Computed values

Within RPBE, bixbyite In$_{2}$O$_{3}$ [Ia-3] is found to have a calculated E$_{g}$ (direct) of 0.91 eV. In experiments on it, the band gap is 2.8 eV (cubic, direct).

tetragonal spinel LiNbO$_{4}$Zn was studied in r2SCAN0, where its calculated E$_{g}$ (direct) equals 5.96 eV.

orthorhombic ordered GaSn$_{0.5}$Ge$_{0.5}$S$_{3}$ [Fdd2] was studied in r2SCAN, where its calculated E$_{g}$ (direct) equals 1.43 eV.

orthorhombic Ag$_{2}$CrO$_{4}$ (single point on the r2SCAN geometry) was studied in G0W0 from r2SCAN, where its calculated E$_{g}$ (direct) equals 2.37 eV.

hexagonal H$_{9}$K$_{2}$Re [P-62m] (single point on the r2SCAN geometry) was studied in evGW0, where its calculated E$_{g}$ (direct) equals 8.36 eV.

Within BLYP, ZrGeTe4 [Cmc21] (remark: it relaxed far from the starting structure) is found to have a calculated E$_{g}$ (direct) of 0.84 eV.

Within r2SCAN, TlPbI3 [Cmcm] is found to have a calculated E$_{g}$ (direct) of 2.53 eV. Measurements on it find a band gap of 2.25 eV (single crystal).

Within DD-RSH-CAM with spin-orbit coupling, SrHI3O9 [P21/c] (on the r2SCAN structure) is found to have a calculated E$_{g}$ (direct) of 6.05 eV.

Within r2SCANh, orthorhombic CdSb [Pbca] is found to have a calculated E$_{g}$ (direct) of 0.95 eV.

K2AgVS4 [Fddd] was studied in r2SCAN, where its calculated E$_{g}$ (direct) equals 1.62 eV.

Within BEEF-vdW, monoclinic B$_{3}$NaO$_{5}$ [P2$_{1}$/c] is found to have a calculated E$_{g}$ (direct) of 5.21 eV.

Within r2SCAN0, scheelite-type MoO$_{4}$Pb (single point on the r2SCAN geometry) is found to have a calculated E$_{g}$ (direct) of 4.83 eV.